DFT results

Within GW (G0W0 from PBE), ScLuO<sub>3</sub> (P3m1) (uniaxial [1-100] strain of -3%) (remark: doubtful: the result may have an error that comes from the set-up or the analysis) is found to have a calculated energy band gap of 4.34 eV. Within revTPSS, a free-standing 2D crystal of MoO<sub>3</sub> (isotropic in-plane strain of +1.2%) is found to have a calculated energy band gap of 2.19 eV. Within vdW-DF2, InB<sub>3</sub>N<sub>4</sub> (P-43m) is found to have a calculated energy band gap of 3.58 eV. Within MS2, NaBiSeTe (P3m1) is found to have a calculated energy band gap of 0.76 eV. As measured, As2S3 (amorphous) has an optical gap of 2.34 eV (optical absorption). Within GW (G0W0 from PBE), As<sub>2</sub>S<sub>3</sub> (C2/m) is found to have a calculated energy band gap of 1.29 eV. GeScInTe<sub>4</sub> (R3m) was studied in r2SCAN, where its calculated energy band gap equals 0.00 eV. Within LDA, OsTcO6 (P4/mmm) is found to have a calculated energy band gap of 0.00 eV. Within PBE, Ti3AlC (Pm-3m) is found to have a calculated energy band gap of 0.00 eV. Within r²SCAN+rVV10, Ti<sub>4</sub>Al<sub>2</sub>CN (P-3m1) (-1% (0001) biaxial strain) is found to have a calculated energy band gap of 0.00 eV. InGa3Se4 (P3m1) (-1.5% biaxial strain in the (0001) plane, other dimensions held) was studied in HSE06@PBE, where its calculated energy band gap equals 1.53 eV. Within GW (G0W0 from PBE), HfSnO<sub>4</sub> (P4/mmm) is found to have a calculated energy band gap of 1.89 eV. As measured, unstrained GeS (B16, Pnma) has a band gap of 1.77 eV. GeS (R3m) (uniaxial [0001] strain of +1%) was studied in PBEsol, where its calculated energy band gap equals 0.28 eV. Experiment gives unstrained LaScO3 (Pnma) a band gap of 6.0 eV (onset of optical conductivity). orthorhombic LaScO<sub>3</sub> (uniaxial [001] strain of +3%) was studied in HSE06, where its calculated energy band gap equals 5.71 eV. Rb<sub>6</sub>ClBr<sub>5</sub> (C2/m) (ε<sub>biax</sub> = +1% in the (100) plane, all other strains zero) was studied in PBEsol, where its calculated energy band gap equals 4.05 eV. Within PBE+D3(BJ), MoSTe (Cm) (uniaxial [001] strain of +4.5%) is found to have a calculated energy band gap of 0.42 eV. Na2O (Pn-3m) was studied in LDA (VWN), where its calculated energy band gap equals 0.64 eV. Within PBE, WMo<sub>3</sub>Te<sub>8</sub> (Imm2) (ε<sub>biax</sub> = +2% in the (010) plane, all other strains zero) is found to have a calculated energy band gap of 0.69 eV. the molybdenum vanadium rhenium sulfide Mo₂VReS₈ (P6̄m2) was studied in HSE06, where its calculated energy band gap equals 0.00 eV. Within MS2, HfTiNbN<sub>3</sub> (P-3m1) (P-3m1 ordering, 0% unlike pairs) is found to have a calculated energy band gap of 0.00 eV. Within r2SCAN, Cd5HgTe6 (P3m1) is found to have a calculated energy band gap of 0.60 eV. Measurements on unstrained Sb2O3 (senarmontite, Fd-3m) find a band gap of 4.2 eV. cubic Sb<sub>2</sub>O<sub>3</sub> (ε<sub>biax</sub> = +1% in the (001) plane, all other strains zero) was studied in r²SCAN+D3(BJ), where its calculated energy band gap equals 3.46 eV. Within PBE0@PBE, HfCl4 (P2/c) (-1.5% biaxial strain in the (001) plane) is found to have a calculated energy band gap of 6.17 eV. Within HSE06@PBE, Ga<sub>7</sub>AlSb<sub>8</sub> (Pmm2) (ε<sub>biax</sub> = -2.4% in the (001) plane, all other strains zero) is found to have a calculated energy band gap of 1.06 eV. VWC<sub>2</sub> (Pmm2) was studied in revTPSS, where its calculated energy band gap equals 0.00 eV.